Calculated properties

compound	symmetry	system	functional	remark	result	measured
Ti3TaSn2	P-3m1	-	PBEsol	-	density of states within about 0.2 eV of the Fermi energy 0.761 states/eV per atom; polycrystalline shear modulus in the Voigt-Reuss-Hill approximation 55.76 GPa; E_VRH 147.5 GPa; single-crystal elastic constant C11 219.9 GPa; single-crystal elastic constant C12 115.1 GPa; single-crystal elastic constant C13 82.97 GPa	-
Ba2In5AlGa2	P-4m2	-	PBEsol	-	ΔE_f -0.4 eV atom⁻¹	-
monoclinic Ta2MoWS3Se5	Cm, monoclinic	-	PET-MAD-S 1.6 (machine-learned potential)	doubtful: it includes the strain energy of another functional's geometry	ΔE_f -0.9 eV atom⁻¹	-
orthorhombic TaW2Mo(0 1 0) surface	Immm, orthorhombic	6.7 Å film	HSE06	-	work function 4.8 eV	-
monoclinic LaB3O6	C2/c, monoclinic	oxygen-site hydrogen (site 1 of 3), 1 in 36	r2SCAN+D4	-	total magnetic moment per cell 1 μ_B; largest local magnetic moment (spin contribution) 0.146 μ_B	-
PbSeO4	P21/c	-	r2SCAN	-	calculated VBM–CBM gap 4.1 eV	band gap = 4.3 eV (powder, diffuse reflectance)
tetragonal AgCu2I4	I-4, tetragonal	-	r2SCAN	-	a 6.186 Å; lattice constant c 11.90 Å	-
hexagonal ordered Hf0.125Zr0.875N	P-6m2, hexagonal	nitrogen-site oxygen (site 1 of 4), 12.5% O	r2SCAN	-	density of states within about 0.4 eV of the Fermi energy 0.283 states/eV per atom	-